Calculated properties

* Ca2Zn3Se4Te (space group Imm2, orthorhombic): PET-MAD-S 1.6+D3(BJ) (machine-learned potential) mean atomic volume 28.0 Å3/atom
* chalcopyrite AgAlSe2 (space group I-42d, tetragonal), uniaxial strain ∥ [100]: -2%: r²SCAN mean atomic volume 24.5 Å3/atom; vs measured: unstrained AgAlSe2 (I-42d): volume = 23.83 Å³/atom (diffraction)
* NaAgF6 (sodium silver fluoride) (space group R-3, rhombohedral): PET-MAD-S 1.6 (machine-learned potential) mean atomic volume 13.9 Å3/atom
* intermetallic PdPt5Sn2 (space group I4/mmm, tetragonal): SevenNet-0 (machine-learned potential) mean atomic volume 16.7 Å3/atom
* Sr2IrH5 (space group I4mm), +3.6% uniaxial strain along [001]: HSE06 mean atomic volume 14.2 Å3/atom
* Cd2PbSiPAs3 (space group P1, triclinic): SevenNet-0 (machine-learned potential) mean atomic volume 27.5 Å3/atom
* LaPt2Ge2 (lanthanum platinum germanide) (space group I4/mmm, tetragonal): HSE06 mean atomic volume 19.5 Å3/atom
* AuBS2 (space group I-42d, tetragonal): PBEsol mean atomic volume 15.6 Å3/atom
* CuPt-ordered Ga2PAs: mBEEF mean atomic volume 21.6 Å3/atom
* CaS3 (calcium sulfide) (space group Aea2, orthorhombic), -0.75% (001) biaxial strain: r2SCAN+D3(BJ)-ATM mean atomic volume 21.7 Å3/atom
* trigonal Li2ZrF6: TM mean atomic volume 10.8 Å3/atom; vs measured: volume = 11.09 Å³/atom (diffraction)
* La2PtSe (lanthanum platinum selenide) (space group R-3m, rhombohedral): PBEsol mean atomic volume 27.4 Å3/atom
* intermetallic MoAl (space group Pmma, orthorhombic): EAM (force field) mean atomic volume 17.6 Å3/atom
* Ga2AlN2P (space group Imm2, orthorhombic), +1.5% (100) biaxial strain: HSE06 mean atomic volume 14.0 Å3/atom
* LiLaTe2 (lithium lanthanum telluride) (space group R-3m, rhombohedral): PET-OMat-S+D3(BJ) (machine-learned potential) mean atomic volume 29.9 Å3/atom
* Sn6STe5 (space group P-3m1, trigonal), pressure: 2 GPa: PBEsol mean atomic volume 28.6 Å3/atom